GaInSb₂ [P3m1, no. 156], (112̄0) surface plane, 6.6 Å slab / DFT (LDA) / ionization energy: 5.11 eV
zinc-blende aluminium nitride, (110) surface plane, 7.7 Å slab / RPBE (remark: doubtful: it includes the strain energy of another functional's geometry) / surface energy: 2.34 J m⁻²
SrPbZrTiO6 [Pmm2] / DFT-PBE / ρ: 6.337 g cm⁻³ / average nearest-neighbour interatomic distance: 2.063 angstrom / length of lattice vector a: 5.672 angstrom / cell length b: 5.697 angstrom / length of lattice vector c: 4.298 angstrom / avg. distance from Pb to its 4 NNs: 2.555 angstrom
W₃Re [Immm, no. 71], (010) surface plane, 6.6 Å slab / DFT-PBEsol / surface energy: 3.47 J m⁻²
NbWGe₂Si₂ [Cm, no. 8], (010) surface plane, 9.8 Å slab / DFT-PBEsol / surface energy: 2.50 J m⁻²
AuAgIn [R3m], (11-20) surface, 6.2 Å film / BLYP (remark: doubtful: the k-mesh, or the interpolation on it, may be too coarse) / DOS near EF (about ±0.2 eV): 0.392 states/eV per atom
zinc-blende copper monobromide / vdW-DF-cx / V/N: 22.7 Å³/atom [measured: volume = 23.03 Å³/atom (diffraction)]
B₂NAs [C2/m, no. 12], (010) surface plane, 6.6 Å slab / DFT-PBEsol / surface energy: 0.63 J m⁻²
InP, (10-10) film, about 10 Å thick / DFT-PBEsol / work function φ: 5.34 eV
In₄Al₂P₅As [Pm, no. 6] / PET-OMat-S+D3(BJ) (machine-learned potential) / V/N: 24.0 Å³/atom
WTiO4 [Cm], Nb substituting for W (site 1 of 2), 25% Nb / DFT-PBEsol / length of lattice vector a: 12.27 angstrom / cell length b: 3.865 angstrom / length of lattice vector c: 6.550 angstrom / average distance from the dopant site to its 6 nearest neighbors: 2.032 angstrom / volume change per atom: 1.813 %
Sn2AsPCl2 [Pm], sheet, 1 layer / DFT (LDA) (remark: doubtful) / conduction band minimum below the vacuum level: 4.51 eV
Ga5AlAs4Sb2 [P1], neutral Ga vacancy (site 4 of 5), 24-atom cell, from the pure elements / DFT-r2SCAN (remark: doubtful) / E_f: 3.33 eV
RhCuAl₄ [I422, no. 97], Au-on-Rh substitution, 1-in-4 replacement / RPBE / DOS near EF (about ±0.4 eV): 0.405 states/eV per atom
In₃GaSe₂S₂ [P3m1, no. 156], neutral Se vacancy (site 2 of 2), 32-atom simulation cell, +1.5% equibiaxial strain parallel to (0001) / PBE+D3(BJ) / average outward movement of the atoms coordinating the defect site: -0.263 angstrom / max. displacement of host atoms: 0.271 angstrom
Al₃N₂P [Imm2, no. 44], neutral Li interstitial, 30-atom supercell / DFT-PBE / computed energy separation between the highest filled and lowest empty states: 0.000 eV
zirconium disulphide (ZrS₂) [P2₁/c, no. 14], (001) surface plane, 6.2 Å slab / DFT-PBEsol / conduction band minimum below the vacuum level: 5.21 eV
Ta3NbO10 [Cm] / DFT (LDA) / heat of formation: -3.27 eV/atom
ZrTiSi₂ [Pmc2₁, no. 26], (010) surface plane, 15.3 Å slab / DFT (LDA) / average nearest-neighbour interatomic distance: 2.495 angstrom / film thickness measured between the outermost atomic centers: 14.28 angstrom / closest atom–atom distance: 2.358 angstrom
SnSi₃O₈ [C2/m, no. 12], neutral Si vacancy (site 2 of 2), 48-atom simulation cell, with respect to the elemental phases / vdW-DF-cx (remark: doubtful: it includes the strain energy of another functional's geometry) / E_f: 13.46 eV
NbAl₁₂ [Im3̄, no. 204] / DFT-PBEsol / B0: 87 GPa
aluminum orthovanadate (AlVO₄) [I4̄m2, no. 119], (100) surface plane, 7.4 Å slab / SCAN / ionization energy: 8.35 eV
TiTaNbC3 [I4mm], neutral Ta vacancy, 30-atom cell / DFT (LDA) / DOS near EF (about ±0.4 eV): 0.264 states/eV per atom
α-aluminium sulphide, P-on-S substitution (site 2 of 3), 1-in-18 replacement / DFT-PBE / computed largest eigenvalue gap in the neighborhood of the Fermi level: 1.685 eV / computed energy separation between the highest filled and lowest empty states: 0.730 eV [measured: undoped Al2S3 (P61): band gap = 4.1 eV]